Calculations on orthorhombic Bi<sub>2</sub>Fe<sub>4</sub>O<sub>9</sub> (Pbam, No. 55) with r2SCAN+U yield a bulk elastic modulus of 89 GPa. Experimentally, it has a bulk modulus of 74 GPa (X-ray diffraction in a diamond anvil cell).